Formula & Symmetry & System & Method & Remark & Result & experiment \\
\hline
Ba3OTe2 & P-3m1 & - & WC & - & theoretical band gap 1.0 eV & - \\
BaAg₂Ga₂ & No. 139 & - & HSE06 & - & theoretical band gap 0.0 eV & - \\
Ag₄Au₄Se₃S & No. 8 & - & HSE06 & - & mean distance from S to its 4 nearest neighbours 2.424 Å; mean distance from Se to its 4 nearest neighbours 2.525 Å & - \\
Au6BSn2 & Fm-3m & - & BLYP & - & formation energy 0.1 eV/atom & - \\
Zr₃Ag₃Cu₂ & No. 189 & - & PET-OMAD-S (machine-learned potential) & without LO-TO splitting & highest zone-center phonon frequency 219 cm-1 & - \\
Ge₅Si & No. 119 & - & r2SCAN & - & volume 22 Å³/atom & - \\
Ir₂CuAl & No. 99 & in the Ag₂CuAl lattice & HSE06 & - & theoretical band gap 0.0 eV & - \\
V₃Ru₂Ir & No. 12 & in the V₃Co₂Ir lattice & PBEsol & - & lowest optical phonon at the zone centre (negative if imaginary) 107.3 cm⁻¹ & - \\
Sc3Hf2AlRh6 & Immm & -1.2% biaxial strain in the (010) plane & AM05 & - & density of states within about 0.4 eV of the Fermi level 0.621 states/eV per atom & - \\
SrMgPtGe₂ & No. 119 & ε_biax = +2.25% in the (001) plane & HSE12 & - & density of states within about 0.2 eV of the Fermi level 0.268 states/eV per atom; energy relative to the unstrained cell 8.784 meV/atom; mean in-plane stress, positive in tension 2.883 GPa & - \\
Mo₂VC₂ & No. 166 & - & PBEsol & - & elastic constant C33 477.7 GPa; elastic constant C44 107.6 GPa; Drude plasma energy (mean over directions) 5.101 eV; Drude plasma energy (in the basal plane) 5.583 eV; Drude plasma energy (along c) 3.964 eV; resistivity times mean free path, ρλ (mean over directions) 9.198 10⁻¹⁶ Ω m² & - \\
Ga₃AlP₃Sb & No. 38 & - & WC & doubtful: it includes the strain energy of another functional's geometry & formation energy -0.3 eV/atom & - \\
MgZn₂Hg₃Se₄Te₂ & No. 8 & - & r²SCAN+D3(BJ) & - & formation energy -0.6 eV/atom & - \\
In₃Sb₂ & No. 164 & - & SCAN & - & density of states within about 0.2 eV of the Fermi level 0.376 states/eV per atom & - \\
chalcopyrite magnesium silicon nitride & - & - & HSE06 & - & theoretical smallest direct gap 5.004 eV & MgSiN2 (Pna21): smallest direct gap = 6.35 eV (film, optical transmittance) \\
zincblende manganese monotelluride & - & - & optB88-vdW+SOC & - & density of states within about 0.2 eV of the Fermi level 0.641 states/eV per atom; largest spin moment on one atom 4.284 μB; largest orbital moment on one atom, in size 0.031 μB & MnTe (NiAs type, P63/mmc): ordered moment = 5 μB (for Mn) \\
zinc(II) iodide (ZnI₂) & No. 164 & - & rVV10 & - & formation energy -0.8 eV/atom & formation enthalpy = -208 kJ/mol, or -0.719 eV/atom (CdI2 type) \\
SrMgAu2Si2 & P-3m1 & - & SevenNet-0 (machine-learned potential) & - & formation energy -0.5 eV/atom & - \\
W₄Si₃Ge₅ & No. 44 & - & vdW-DF3-opt1 & - & formation energy -0.1 eV/atom & - \\
CaMnTe2O8 & C2/m & - & PBEsol & - & net magnetic moment 0.2 μB/atom & - \\
Sc₃InO & No. 221 & - & PET-OMat-S (machine-learned potential) & - & bulk modulus 96 GPa & - \\
Fr₂Li₂Hg₂TeSe₃ & No. 5 & - & PBEsol & - & longitudinal speed of sound in a polycrystal 2.457 km/s; transverse speed of sound in a polycrystal 1.400 km/s; elastic Debye temperature 149.9 K & - \\
NbTiFe & No. 74 & - & MACE-MPA-0 (machine-learned potential) & doubtful: it relaxed to a cell whose proportions differ from the given one's by over 8% & bulk modulus 170 GPa & - \\
SrCu₂Cd & No. 166 & - & r2SCAN & - & theoretical band gap 0.0 eV & - \\